First-principles data

* Cu5 O8 (space group F4̄3m): r2SCAN+rVV10 (remark: doubtful) magnetization M 0.4 μ_B/atom
* Co3 Mo2 (space group R3̄m): MVS magnetization M 1.3 μ_B/atom
* Co2PdPtNi8 (space group C2/m): optPBE-vdW magnetization M 0.8 μ_B/atom
* Mo1 Na3 O4 (space group I4̄2m), lattice parameters set to Na₃CrO₄ values: TASK magnetization M 0.1 μ_B/atom
* HfZr2VS8 (space group C222): LDA magnetization M 0.1 μ_B/atom
* Fe4Pt6CoNi (space group P4/mmm): GGA-PBEsol magnetization M 1.3 μ_B/atom
* Ba1 Ni4 O7 (space group P6₃/m): TM magnetization M 0.3 μ_B/atom
* Cr1 Ra1 S2 (space group P4/nmm), biaxial ε∥ = +4.5%, (001) plane: LDA magnetization M 1.0 μ_B/atom
* Co2 Ga1 Sc1 (space group Cmcm), lattice parameters set to ScPt₂Ga values: GGA-PBEsol magnetization M 0.5 μ_B/atom [measured: unstrained Co2 Ga1 Sc1 (Fm-3m): saturation moment per atom 0.125 μB (at 4.2 or 5 K)]
* F6 Re1 Sr1 (space group R3̄m), lattice parameters set to BaReF₆ values: r²SCAN magnetization M 0.4 μ_B/atom
* Mn3 Ni2 Pd1 Pt2 (space group Pmmm): LDA magnetization M 1.6 μ_B/atom
* BiMnO3 (space group C2/c), spins alternating (100) planes: r²SCAN magnetization M 0.2 μ_B/atom [measured: BiMnO3 (monoclinic distorted perovskite, C2/c): saturation moment per atom 0.784 μB (magnetization)]
* Fe5 Pd3 Pt2 (space group P2/m): AM05+SOC magnetization M 1.6 μ_B/atom
* Co2 Fe1 Rh1 (space group I4̄m2), lattice parameters set to FeIr₂Rh values: r²SCAN magnetization M 2.0 μ_B/atom
* L21 Cu₂MnSn, ↑↑ spin arrangement: TM magnetization M 1.0 μ_B/atom [measured: Cu2MnSn (Fm-3m): saturation moment per atom 1.02 μB (printed as average moment per Mn atom)]
* Na2IrF6 (space group P-31m), at 5 GPa: rev-vdW-DF2 magnetization M 0.1 μ_B/atom
* ZrMnPd6 (space group P4/mmm): LDA magnetization M 0.5 μ_B/atom
* F6 Fe1 Ga1 Rb1 (space group P312): HSE magnetization M 0.4 μ_B/atom
* Cd1 Cu2 O4 Sn1 (space group Pmm2): r²SCAN magnetization M 0.2 μ_B/atom
* Ta2Mn3Al (space group Cmmm): SCAN+rVV10 magnetization M 0.3 μ_B/atom
* Cd1 Co1 F5 (space group Immm), shear strain of +3.6% between the [010] and [001] directions: r²SCAN (remark: doubtful: two programs disagree under PBEsol) magnetization M 0.6 μ_B/atom
* Ag1 O8 P2 Rh1 (space group C2/m), biaxial ε∥ = +1%, (001) plane: HSE magnetization M 0.0 μ_B/atom
* Pd5Ni4 (space group Immm), +2% uniaxial strain along [100]: GGA-PBEsol magnetization M 0.5 μ_B/atom
* Al2 Co3 Pt1 (space group Cm): r²SCAN magnetization M 0.8 μ_B/atom